Simulation summary

K<sub>5</sub>H<sub>4</sub>F in Immm; r2SCAN; V/N 22 Å³ per atom
Zr12O3N in P312; MACE-MPA-0 (machine-learned potential); V/N 18 Å³ per atom
TiRhZn in P-3m1; r2SCAN+rVV10; V/N 14 Å³ per atom
cobalt digermanide (CoGe<sub>2</sub>) in C2/m; PET-OMat-S (machine-learned potential); V/N 15 Å³ per atom
Zn<sub>2</sub>PbSnTe<sub>4</sub> in P2/m; r2SCAN; V/N 28 Å³ per atom
Nb<sub>2</sub>Mn<sub>3</sub>Si in P6<sub>3</sub>/mmc; r2SCAN; V/N 14 Å³ per atom
americium oxychloride (AmOCl) in P4/nmm; r2SCAN; V/N 18 Å³ per atom; vs lab value: volume = 18.08 Å³/atom (diffraction)
Ti<sub>5</sub>TaCo<sub>4</sub> in P4/mmm; MACE-MPA-0 (machine-learned potential); V/N 14 Å³ per atom
Hf<sub>4</sub>C<sub>2</sub>SO in C2/m; SevenNet-l3i5 (machine-learned potential); V/N 14 Å³ per atom
CrMnRh<sub>6</sub> in P4/mmm; PET-OMat-S (machine-learned potential); V/N 14 Å³ per atom
Sr<sub>2</sub>AlTe<sub>4</sub> in P2<sub>1</sub>/m; PBEsol; V/N 32 Å³ per atom
Rb<sub>7</sub>KH<sub>2</sub>Cl<sub>2</sub>Br<sub>4</sub> in Cm; PBEsol; V/N 35 Å³ per atom
ordered CdS<sub>0.5</sub>Se<sub>0.5</sub> in I4<sub>1</sub>/amd; PBEsol; V/N 21 Å³ per atom
ordered Mg<sub>0.75</sub>Zn<sub>0.25</sub>O in Imm2; PBEsol; V/N 11 Å³ per atom
ordered HfTe<sub>1.5</sub>Se<sub>0.5</sub> in Pm; r2SCAN+D3(BJ); V/N 30 Å³ per atom
Sn<sub>3</sub>GeCSi<sub>7</sub> in Cm; PBEsol; V/N 21 Å³ per atom
FeCo3B4 in Cmc21; PET-OMat-S (machine-learned potential); V/N 8 Å³ per atom
Ta<sub>2</sub>PtCoCu<sub>2</sub>Al<sub>2</sub> in P-4m2; r2SCAN; V/N 14 Å³ per atom
WNi<sub>3</sub>Pt<sub>3</sub>Cu<sub>5</sub> in Cm; SevenNet-l3i5 (machine-learned potential); V/N 13 Å³ per atom
Cu<sub>3</sub>Ni<sub>3</sub>Sb<sub>2</sub> in Fmmm; SG4; V/N 13 Å³ per atom
Zr<sub>4</sub>MoW<sub>3</sub>Si<sub>4</sub> in C2/m; PBEsol; V/N 17 Å³ per atom
AuAg<sub>4</sub>Sn in P-1; PBEsol; V/N 18 Å³ per atom
Sc<sub>5</sub>SiSe<sub>3</sub>S in Cm; PET-MAD-S 1.6 (machine-learned potential); V/N 20 Å³ per atom
Cu<sub>2</sub>CdSiS<sub>2</sub>Te<sub>2</sub> in Fmm2; r2SCAN; V/N 23 Å³ per atom